## KCu₃Te₂ (C2/m)
r²SCANh results
V/N: 23.6 A^3/atom
measured: volume = 23.66 Å³/atom (diffraction)

## GaHf₆N₃ (P2₁/m)
LDA results
V/N: 14.6 A^3/atom

## beta-Ag₂Te
r²SCAN+rVV10 results
V/N: 22.5 A^3/atom
measured: volume = 22.56 Å³/atom (297 K, diffraction)

## Al8Sb7P (F-43m)
HSE06 results
V/N: 28.1 A^3/atom

## rhombohedral GeSe
r²SCAN+rVV10 results
V/N: 22.9 A^3/atom
measured: GeSe (Pnma): volume = 22.57 Å³/atom (diffraction)

## gamma-Sr₂GeSe₄
r²SCAN results
V/N: 29.4 A^3/atom
measured: volume = 28.70 Å³/atom (diffraction)

## half-Heusler MgAuSn (F-43m)
r²SCAN+rVV10 results
V/N: 22.0 A^3/atom
measured: volume = 21.95 Å³/atom (diffraction)

## Hf₄CuGe₄ (C2/m)
r²SCAN results
V/N: 17.4 A^3/atom

## NiCuBi2 (P-3m1)
r²SCAN results
V/N: 20.3 A^3/atom

## Sr₆P₃N (P2₁/c)
r²SCAN results
V/N: 29.3 A^3/atom

## Ba₈ZnSn₇O₁₆ (Cm)
r²SCANh results
V/N: 19.9 A^3/atom

## LaMoO₄ (P2₁/c)
r²SCAN results
V/N: 13.4 A^3/atom